{"formula": "clinoenstatite-type MgGeO₃", "xc": "PBE+D3(BJ)", "theoretical smallest direct gap [eV]": 2.582, "observed": "MgGeO3 (Pbca): optical gap 5.68 eV (polycrystal, 295 K, diffuse reflectance)"}
{"formula": "NbWCSi", "sg": "Pmm2", "xc": "LAK", "density of states within about 0.4 eV of the Fermi level [states/eV per atom]": 0.407}
{"formula": "GaTe", "case": "neutral vacant Ga site (Va_{Ga}) in a sheet, 36 atoms/cell", "xc": "r²SCAN+D3(BJ)", "remark": "doubtful", "work function [eV]": 5.36}
{"formula": "lautite (CuAsS)", "sg": "Pnma", "case": "neutral interstitial As (Asᵢ), pure-element reservoirs, 24-atom supercell", "xc": "DFT-PBEsol", "formation energy [eV]": 2.23}
{"formula": "sapphire (Al₂O₃)", "case": "(0001) surface, 8.8 Å thick film", "xc": "HSE06@PBE", "theoretical smallest direct gap [eV]": 6.380, "observed": "bulk Al2O3 (α, R-3c): band gap 8.8 eV (300 K)"}
{"formula": "(110)-oriented Zr₂PdZn surface", "sg": "P4/mmm", "case": "4.8 Å thick film", "xc": "DFT-PBEsol", "work function [eV]": 4.41}
{"formula": "TiSSe", "sg": "P3m1", "case": "sheet, 1 layer", "xc": "DFT (LDA)", "cleavage energy [J/m²]": 0.31}
{"formula": "ordered Hf₀.₅Zr₀.₅O₂", "sg": "Pban", "xc": "DFT-PBE", "remark": "doubtful", "hole mass (harmonic mean over directions) [m_e]": 1.355}
{"formula": "Co₃NiAg₄Cu₈", "sg": "P3m1", "xc": "PET-OMat-S (machine-learned potential)", "elastic constant C44 [GPa]": 37.78, "highest zone-centre vibration of the computed cell [cm⁻¹]": 272.2, "energy of mixing from CoAgCu2 and NiAgCu2 in the P3m1 structure [meV/atom]": 5.209, "Poisson's ratio (Hill average)": 0.344, "longitudinal speed of sound in a polycrystal [km/s]": 4.577, "transverse speed of sound in a polycrystal [km/s]": 2.234}
{"formula": "ordered Mg₀.₅Zn₀.₅O", "sg": "R3m", "case": "Al atom occupying a Mg lattice site (Al_{Mg}), 25% Al-doped", "xc": "DFT-PBEsol", "theoretical widest gap near the Fermi level [eV]": 1.252, "theoretical gap between filled and empty levels [eV]": 0.000, "observed": "Mg0.5Zn0.5O (alloy): band gap 4.5 eV (film)"}
{"formula": "(112̄0)-oriented Cu₂InScO₄ surface", "sg": "P3̄m1", "case": "8.1 Å thick film", "xc": "r²SCAN+D3(BJ)", "electron affinity [eV]": 3.56}
{"formula": "calcite-type AlBO3", "sg": "R-3c", "case": "Si substituting for B, 1 in 8", "xc": "DFT (r2SCAN)", "theoretical widest gap near the Fermi level [eV]": 4.412, "theoretical gap between filled and empty levels [eV]": 1.900}
{"formula": "ordered W₀.₅Mo₀.₅SSe", "sg": "Pm", "xc": "rev-vdW-DF2", "volume [Å³ per atom]": 19.2}
{"formula": "ZrSnS₄", "sg": "P2/m", "case": "2D form, 1L nanosheet", "xc": "DFT (LDA)", "ionization energy [eV]": 6.64}
{"formula": "FeB-type MnB", "xc": "DFT-PBE", "magnetic moment [μB per atom]": 0.93, "observed": "saturation moment per atom 0.9153 μB (polycrystal, 96.2% dense, 5 K, SQUID magnetometry)"}
{"formula": "β-HgS", "sg": "F-43m", "case": "(110) surface, 6.3 Å film", "xc": "DFT-PBEsol", "ionization energy [eV]": 5.53, "observed": "HgS (phase not stated): ionisation energy 5.9 eV (photoelectric threshold)"}